Calculated properties

Task: estimate the DFT-PBE result for aluminum at the cadmium position in Pd5CdSe [P4/mmm, no. 123] (1/4 substitution).
Answer: average DOS within approximately ±0.4 eV of the Fermi level 0.365 states/eV per atom

Q: What does DFT-PBEsol give for Pb4TeS3 [Pm-3m, no. 221]?
A: The density ρ is 7.867 g/cm3, the average nearest-neighbour interatomic distance is 3.028 Å, the length of lattice vector a is 6.057 Å, the average distance between Te and its 6 nearest neighbours is 3.028 Å and the average distance between S and its 6 nearest neighbours is 3.028 Å.

Q: What does PBE+D3 give for a (010) slab of Li2AgBr3 [C2/m, no. 12] (film thickness 18.0 Å)?
A: The ionization potential (IP) is 5.7 eV.

Task: estimate the DFT-PBE result for the (11-20) surface of TiNiSi4 [R-3m] (3.7 Å film).
Answer: average DOS within approximately ±0.2 eV of the Fermi level 0.518 states/eV per atom

As measured, Sn (I41/amd) has a volume of 27.06 Å³/atom (298 K, diffraction).
Q: What does DFT-PBE give for hexagonal diamond Sn [P63/mmc, no. 194]?
A: The volume is 37 A^3/atom.

Q: What does hybrid DFT (HSE06) give for Sb4SeS2Te3 [Cm, no. 8] (remark: doubtful: it includes the strain energy of another functional's geometry)?
A: The mixing enthalpy with respect to P-1 Sb4Se3Te3 and P-1 Sb4S3Te3 is 0.785 meV/atom.

Q: What does DFT-PBEsol give for the (010) surface of TaNb [Cmmm] (9.3 Å film)?
A: The average DOS within approximately ±0.2 eV of the Fermi level is 1.239 states/eV per atom.

Task: estimate the PBE+D3(BJ) result for bismuth at the tungsten position (next to 6 S) in W2S3Se [P3m1, no. 156] (1/8 substitution).
Answer: length of lattice vector a 3.293 Å, cell parameter along the c axis 12.10 Å, ⟨d⟩ from the doped site to its 6 NNs 2.633 Å and volumetric strain based on volume per atom 5.290 %